Computed values

ordered Sc0.5In0.5N, film with its surfaces parallel to the (11-20) planes, thickness: approx. 7 Å by r2SCAN+rVV10 -> calculated band gap 1.65 eV
monoclinic Sn3Si4Ge7 (Cm, monoclinic), As on the Ge site (site 5 of 7), x_As = 14.3% by DFT-PBEsol -> calculated energy gap between occupied and unoccupied states 0.000 eV
rhombohedral CaB3C3 (R3m, rhombohedral) by DFT-PBEsol -> a 6.518 Å, unit-cell parameter c 5.658 Å
hexagonal Sb2Ge3O9 (P63/m, hexagonal), isolated sheet, number of layers: 1 by r2SCAN+rVV10 (remark: doubtful: it includes the strain energy of another functional's geometry) -> formation energy per atom -1.59 eV per atom
(11-20) trigonal Si2CGe surface (P3m1, trigonal), 6.9 Å thick layer by DFT-PBE -> electron affinity χ 4.29 eV
orthorhombic Mo2CSi (Pmn21, orthorhombic) by DFT-PBEsol -> cell volume per atom 12.6 Å³ per atom
orthorhombic ZrV2Si6 (C222, orthorhombic) by DFT-PBE -> cell volume per atom 14.2 Å³ per atom
PbSnSeTe (R3m) by PET-MAD-S 1.6 (machine-learned potential) -> cell volume per atom 31.3 Å³ per atom
triclinic SnGeSi8C10 (P1, triclinic) by PET-MAD-S 1.6 (machine-learned potential) -> K0 196 GPa
cubic Li4Zn4As3P (P-43m, cubic) by SCAN -> formation energy per atom -0.58 eV per atom
(11-20) hexagonal SrLa surface (P-6m2, hexagonal), 7.7 Å thick layer by DFT-PBE (remark: doubtful: it includes the strain energy of another functional's geometry) -> surface energy per unit area 0.54 J/m2
tetragonal TiGeO4 (I41md, tetragonal) by DFT-PBE -> average electronic part of the relative permittivity 6.287, direction-averaged n(0) 2.507
rhombohedral silver indium sulfide (AgInS2) (R-3m, rhombohedral), (11-20) face, 7.6 Å thick layer by DFT-PBE -> surface energy per unit area 0.10 J/m2
cubic strontium titanate (Pm-3m, cubic) by PET-OMat-S (machine-learned potential) -> cell volume per atom 12.3 Å³ per atom [measured: volume = 11.85 Å³/atom (diffraction)]
(110) tetragonal CoAuAgGa surface (P4mm, tetragonal), 4.1 Å thick layer by DFT-PBEsol -> vacuum work function 4.70 eV
trigonal Bi7AsSe4 (P3m1, trigonal), neutral Se monovacancy (site 1 of 4), vs. pure elements, 36 atoms/cell by PET-OMAD-S (machine-learned potential) -> E_f 0.99 eV
trigonal ZnI2O6 (P3, trigonal) by PBE+D3 -> electron effective mass m* 0.76 m_e
(100) orthorhombic Ga3PAs2 surface (Imm2, orthorhombic), 7.9 Å thick layer by PBE+D3 -> ionisation energy 5.00 eV
aluminum antimonide (AlSb), (110) face, 13.2 Å thick layer by HSE06@PBE -> calculated direct band gap 1.861 eV [measured: bulk AlSb (zincblende, F-43m): smallest direct gap = 2.3 eV (295 K, critical point E0, electroreflectance)]
WMoTe4 (P-6m2), neutral F interstitial, 24-atom cell by rev-vdW-DF2 -> maximum host-atom displacement 0.181 Å
tetragonal WSi2 (I4/mmm), (001) surface, 7.8 Å film by DFT-PBEsol -> vacuum work function 4.56 eV [measured: WSi2 (I4/mmm): work function = 4.7 eV (300 K)]
(001) C54-titanium disilicide surface, 10.7 Å thick layer by DFT-PBE -> vacuum work function 3.68 eV [measured: TiSi2 (Fddd): work function = 4 eV]
(010) monoclinic Y2AlSnSi2 surface (C2/m, monoclinic), 6.2 Å thick layer by revPBE -> density of electronic states g(E) within roughly 0.2 eV on either side of the Fermi level 0.529 states/eV per atom
(11-20) rhombohedral GaAl4P4As surface (R3m, rhombohedral), 5.8 Å thick layer by DFT-PBEsol -> electron affinity χ 5.20 eV
tetragonal SnPb3O4 (I4mm, tetragonal), isolated sheet, 2-layer slab by r2SCAN+rVV10 (remark: doubtful) -> ionisation energy 3.63 eV
monoclinic SnGeSi4O12 (C2, monoclinic) by HSE06@PBE -> calculated band gap 4.96 eV
ZrSnTe (P4/nmm), Pb substituting for Zr, 1 in 8 by AM05 (remark: doubtful: it includes the strain energy of another functional's geometry) -> substitution energy E_sub 2.41 eV
(110) beta-cristobalite silica surface (I-42d, tetragonal), 8.8 Å thick layer by DFT-PBEsol -> average nearest-neighbor distance ⟨dNN⟩ 1.592 Å, z_max − z_min of the slab's atomic positions 8.145 Å, shortest interatomic distance 1.520 Å
Na2LiSn (P63/mmc), (10-10) surface, 8.7 Å film by DFT (LDA) -> density of electronic states g(E) within roughly 0.2 eV on either side of the Fermi level 0.961 states/eV per atom
(110) B2 CoFe surface (Pm-3m, cubic), 8.0 Å thick layer by DFT-PBE -> vacuum work function 4.86 eV
(001) rock-salt barium oxide surface, 11.0 Å thick layer by HSE06@PBE -> calculated band gap 3.31 eV [measured: bulk BaO (Fm-3m): band gap = 3.95 eV]
hexagonal potassium phosphide (K3P) (P63/mmc, hexagonal), (0001) face, 10.1 Å thick layer by DFT (r2SCAN) -> electron affinity χ 1.55 eV